Simulation summary

According to PET-MAD-S 1.6+D3(BJ) (machine-learned potential), Cd<sub>3</sub>Be<sub>3</sub>SSe<sub>5</sub> (P3m1) ((0001) biaxial strain, ε = -3%) has an energy relative to the unstrained cell of 13.63 meV/atom and a mean in-plane stress, positive in tension of -3.515 GPa. According to r2SCAN, AlB2N3 (Cmc21) (+0.8% biaxial strain in the (010) plane) has a hole mass (harmonic mean over directions) of 1.012 m_e, an energy relative to the unstrained cell of 1.505 meV/atom and a mean in-plane stress, positive in tension of 4.516 GPa. According to PBEsol, Al<sub>3</sub>S<sub>4</sub> (Fd-3m) ([001], [110] shear strain component = +2.25%) has a density of states within about 0.4 eV of the Fermi level of 0.231 states/eV per atom, an energy relative to the unstrained cell of 0.835 meV/atom and a shear stress of 0.667 GPa. At the LDA level, SrAl2ZrO6 (R32) shows a computed band gap of 3.52 eV. At the PBEsol level, Ge4SSe3 (P4/mmm) (remark: without LO-TO splitting) shows a highest zone-center phonon frequency of 193 cm-1. According to PBE0@PBE, antifluorite potassium monoxide (under uniaxial strain of +1.6% in the [111] direction, other dimensions fixed) has a computed smallest direct gap of 4.476 eV. According to PBEsol, CoFe (R-3m) has a volume of 10.7 Å³/atom. As measured, CoFe (Pm-3m) has a volume of 11.66 Å³/atom (diffraction). According to SevenNet-0 (machine-learned potential), Sc<sub>2</sub>LuAlO<sub>6</sub> (P-6m2) has a lowest optical phonon at the zone centre (negative if imaginary) of -62.10 cm⁻¹. At the PET-OMat-S (machine-learned potential) level, W2RhCo5 (Amm2) (+1% biaxial strain in the (100) plane) shows a volume of 12.2 Å³/atom. According to PBEsol, a sheet of AgTa2S4 has a work function of 5.63 eV. At the r2SCAN level, W<sub>6</sub>CoPt (P4/mmm) shows a density of states within about 0.2 eV of the Fermi level of 0.754 states/eV per atom, a spin polarisation near the Fermi level of -16.27 % and a largest spin moment on one atom of 1.304 μB. At the PBEsol+SOC level, vanadium mononitride (Fm-3m) (constrained to the NbN lattice) shows a density of states within about 0.2 eV of the Fermi level of 1.242 states/eV per atom and a largest spin moment on one atom of 0.574 μB. At the PBE+D3(BJ) level, Mo₂ReS₆ (P3m1) shows a lattice constant a of 3.158 Å, a lattice constant c of 17.86 Å, a density of 6.140 g/cm³, a mean distance to the nearest neighbour of 2.398 Å, a shortest distance from Re to its first shell of neighbours of 2.388 Å and a longest distance from Re to its first shell of neighbours of 2.397 Å. According to PBE, WMo2 (P-3m1) (on the lattice of NbMo2) (remark: doubtful) has a mean Fermi velocity of 7.167 10⁵ m/s. According to PBEsol, TiSi<sub>2</sub>GeO<sub>8</sub> (P-1) (external pressure of 12 GPa) has a volume of 8.5 Å³/atom. At the PBEsol level, ordered Hf<sub>0.5</sub>Ti<sub>0.5</sub>O<sub>2</sub> (Pmc2<sub>1</sub>) ((100) biaxial strain, ε = -1.5%) shows a volume of 17.8 Å³/atom.